Calculated properties

With rev-vdW-DF2, we obtain for Sn2GePb in P3m1 (-1% uniaxial strain along [0001]) an atomic volume of 35 Å³ per atom.

With SevenNet-0 (machine-learned potential), we obtain for Ni8GeSi7 in Pm (+3% uniaxial strain along [100]) an atomic volume of 12 Å³ per atom.

With ADP (force field), we obtain for hcp Nb in P6_3/mmc (remark: doubtful: it relaxed to a cell whose proportions differ from the given one's by over 8%) an atomic volume of 17 Å³ per atom. Experimentally, Nb (Im-3m) has a volume of 17.98 Å³/atom (diffraction).

With r²SCAN, we obtain for PbTaSe2 in P-6m2 an atomic volume of 25 Å³ per atom. Experiment gives it a volume of 23.96 Å³/atom (diffraction).

Calculations on Zn2HgMgS4 in P3m1 (P3m1 order with 10% unlike pairs) with r²SCAN yield an atomic volume of 22 Å³ per atom.

Calculations on A15 PbV3 in Pm-3n (+0.8% uniaxial strain along [111]) with SevenNet-0 (machine-learned potential) yield an atomic volume of 16 Å³ per atom. As measured, unstrained PbV3 (Pm-3n) has a volume of 15.04 Å³/atom (diffraction).

With MACE-MPA-0+D3(BJ) (machine-learned potential), we obtain for tetragonal Zn3P2 (-2% uniaxial strain along [110]) an atomic volume of 18 Å³ per atom. Experimentally, unstrained Zn3P2 (P42/nmc) has a volume of 18.59 Å³/atom (diffraction).

Calculations on NbSb2 in C2/m (-1.6% biaxial strain in the (010) plane) with r²SCAN yield an atomic volume of 22 Å³ per atom. As measured, unstrained NbSb2 (C2/m) has a volume of 22.35 Å³/atom (diffraction).

Calculations on AgO in P4_2/mmc (-0.75% biaxial strain in the (001) plane) with PBEsol yield an atomic volume of 14 Å³ per atom. In the lab, unstrained AgO (C2/c) shows a volume of 13.33 Å³/atom (diffraction).

With PBEsol, we obtain for TiNbBa2O6 in P4/mmm an atomic volume of 13 Å³ per atom.

With PET-OMAD-S (machine-learned potential), we obtain for Hf2Zr2WC5 in R-3m (-0.5% biaxial strain in the (0001) plane) an atomic volume of 12 Å³ per atom.

Calculations on ZnMgTe2 in R3m (-1% uniaxial strain along [11-20]) with vdW-DF-cx yield an atomic volume of 32 Å³ per atom.

With MACE-MPA-0 (machine-learned potential), we obtain for Hf4S7Te in R3m an atomic volume of 24 Å³ per atom.

With SevenNet-0 (machine-learned potential), we obtain for ZrAl2BaO6 in P4/mmm an atomic volume of 11 Å³ per atom.

Calculations on ZnIn2Se4 in I-4 (+1% biaxial strain in the (001) plane) with PET-OMAD-S (machine-learned potential) yield an atomic volume of 27 Å³ per atom. When unstrained ZnIn2Se4 (I-4) is measured, the volume is 26.60 Å³/atom (diffraction).

Calculations on Al4P2AsSb in Pmm2 with PBEsol yield an atomic volume of 23 Å³ per atom.

Calculations on Hf2BiNaO6 in P4mm with PBE yield an atomic volume of 14 Å³ per atom.

With PBE+U, we obtain for MoFe2Sr3O9 in C2/m an atomic volume of 13 Å³ per atom.

Calculations on NbBiSn2O6 in P4/mmm with MACE-MPA-0 (machine-learned potential) yield an atomic volume of 15 Å³ per atom.

With LDA, we obtain for Bi4SnTe7 in P-3m1 an atomic volume of 33 Å³ per atom.

Calculations on PtNbS4 in P-3m1 with r2SCAN+D3(BJ) yield an atomic volume of 19 Å³ per atom.

With PBEsol, we obtain for SrZn2Sb2 in P-3m1 (+1.5% uniaxial strain along [11-20]) an atomic volume of 27 Å³ per atom. When unstrained SrZn2Sb2 (P-3m1) is measured, the volume is 27.06 Å³/atom (diffraction).

With MACE-MPA-0 (machine-learned potential), we obtain for GaCuO2 in R3m an atomic volume of 13 Å³ per atom. In experiments on GaCuO2 (R-3m), the volume is 11.32 Å³/atom (diffraction).

With PBE, we obtain for TiO2 in P3221 an atomic volume of 20 Å³ per atom. As measured, TiO2 (P42/mnm) has a volume of 10.39 Å³/atom (diffraction).

With MACE-MPA-0 (machine-learned potential), we obtain for Co3NiSi8 in Pmmm an atomic volume of 13 Å³ per atom.

With MEAM (force field), we obtain for Al3Mg in Cmmm an atomic volume of 18 Å³ per atom.

With PBEsol, we obtain for AuInCu6S4 in R-3 (-1.5% biaxial strain in the (10-10) plane) (remark: doubtful: the cells may differ in a second way, such as a distortion that only some of them made, so their differences needn't come from the stated change) an atomic volume of 16 Å³ per atom.

Calculations on FeNi in R-3m (+1% biaxial strain in the (0001) plane) with PBEsol yield an atomic volume of 11 Å³ per atom. Experiment gives unstrained FeNi (P4/mmm) a volume of 11.49 Å³/atom (diffraction).

Calculations on GeC in P6_3/mmc with GFN1-xTB (tight binding) (remark: doubtful: it relaxed to a cell whose proportions differ from the given one's by over 8%) yield an atomic volume of 21 Å³ per atom.

With PET-OMAD-S (machine-learned potential), we obtain for Li8SiGeO8 in Amm2 (+1.6% uniaxial strain along [010]) an atomic volume of 9 Å³ per atom.

Calculations on Au2P3 in C2/m (-1.6% uniaxial strain along [010]) with PET-MAD-S 1.6 (machine-learned potential) yield an atomic volume of 19 Å³ per atom. Measurements on unstrained Au2P3 (C2/m) find a volume of 18.77 Å³/atom (diffraction).

With BLYP, we obtain for t-HfO2 an atomic volume of 12 Å³ per atom. Measurements on HfO2 (P21/c) find a volume of 11.53 Å³/atom (diffraction).